Calculations on Al$_{6}$P$_{5}$N (P31m, #157) with DFT (PBEsol) yield a volume per atom of 18.3 Å^3/atom.

Calculations on SnWO5 (Pm) (at 8 GPa) with MACE-MPA-0 (machine-learned potential) yield a volume per atom of 13.0 Å^3/atom.

With DFT (PBEsol), we obtain for ordered PbGeSe$_{0.5}$Te$_{1.5}$ (Pmmm, #47) a volume per atom of 28.7 Å^3/atom.

Calculations on PbFCl-type samarium oxychloride with DFT (PBEsol) yield a volume per atom of 17.2 Å^3/atom. In the lab, it shows a volume of 17.76 Å³/atom (diffraction).